Calculated properties

## lutetium platinum silicide (LuPt2Si) (Pnma, no. 62)
r2SCAN meta-GGA results
average volume per atom: 16.8 Å3/atom

## Ag16PtSn7Te16Se8 (Pm, no. 6)
r²SCAN+rVV10 results
average volume per atom: 30.3 Å3/atom

## CdAl4As4S (R3m)
HSE06 hybrid DFT results
average volume per atom: 23.4 Å3/atom

## cobalt nitride (Co8N) (Fm-3m, no. 225)
r2SCAN meta-GGA results
average volume per atom: 10.2 Å3/atom

## Fe3Pd5 (Cmmm)
r2SCAN meta-GGA results
average volume per atom: 14.1 Å3/atom

## calcium dysprosium telluride (CaDy2Te4) (P2/m, no. 10)
r2SCAN meta-GGA results
average volume per atom: 34.7 Å3/atom

## beta-AgGaO2
r2SCAN meta-GGA results
average volume per atom: 13.7 Å3/atom
experiment: volume 13.59 Å³/atom (293 K, diffraction)

## Na2HgSiTe4 (I-42m, no. 121)
r²SCAN+rVV10 results
average volume per atom: 29.3 Å3/atom

## manganese niobium selenide (MnNbSe5) (P2_1/m, no. 11)
r2SCAN meta-GGA results
average volume per atom: 23.1 Å3/atom

## thorium iridium selenide (Th3IrSe2) (C2/m, no. 12)
r2SCAN meta-GGA results
average volume per atom: 27.5 Å3/atom

## Sr4GeSiS8 (Pmc2_1, no. 26)
r²SCAN+rVV10 results
average volume per atom: 24.4 Å3/atom

## silver palladium gallium oxide (Ag8PdGa7O16) (C2/m, no. 12)
HSE06 hybrid DFT results
average volume per atom: 12.2 Å3/atom

## tetragonal Fe2B
r2SCAN meta-GGA results
average volume per atom: 9.1 Å3/atom
experiment: volume 9.24 Å³/atom (diffraction)

## Al8Sb7N (F-43m, no. 216)
r2SCAN meta-GGA results
average volume per atom: 26.3 Å3/atom

## Ca6MoO8 (Fm-3m)
r2SCAN meta-GGA results
average volume per atom: 14.1 Å3/atom

## nickel copper antimonide (NiCuSb2) (P-3m1, no. 164)
r2SCAN meta-GGA results
average volume per atom: 18.3 Å3/atom
experiment: volume 18.26 Å³/atom (diffraction)

## CuPtS2 (Pmna)
r2SCAN meta-GGA results
average volume per atom: 18.3 Å3/atom

## Hg2As3Br (C2/c, no. 15)
r²SCAN+rVV10 results
average volume per atom: 25.4 Å3/atom

## SrMg28CdZn2O32 (I4/mmm)
r²SCANh results
average volume per atom: 9.7 Å3/atom

## Rb2SiAs2 (Ibam)
r²SCAN+rVV10 results
average volume per atom: 31.7 Å3/atom

## strontium calcium copper oxide (Sr4Ca11CuO16) (I4/mmm, no. 139)
r²SCAN0 results
average volume per atom: 14.3 Å3/atom

## OsSi15B8P8 (C2, no. 5)
r2SCAN meta-GGA results
average volume per atom: 15.2 Å3/atom

## BaSnS3 (P212121)
HSE06 hybrid DFT results
average volume per atom: 30.1 Å3/atom

## NiPd (R-3m)
r2SCAN meta-GGA results
average volume per atom: 13.1 Å3/atom